First-principles data

Within r²SCAN, MgSb₂Te₄ in R3̄m is found to have a volume of 32.2 Å³/atom. ilmenite-type MnGeO₃ in R3̄ was studied in r2SCAN+U+rVV10, where its volume equals 10.4 Å³/atom. Experimentally, MnGeO3 (Pbca) has a volume of 12.20 Å³/atom (diffraction). Ba6Mg23 in Fm-3m was studied in r2SCAN+rVV10, where its volume equals 30.0 Å³/atom. Li₄Cu₃Mn₅O₁₆ (lithium copper manganese oxide) in C2/m was studied in r²SCAN, where its volume equals 9.7 Å³/atom.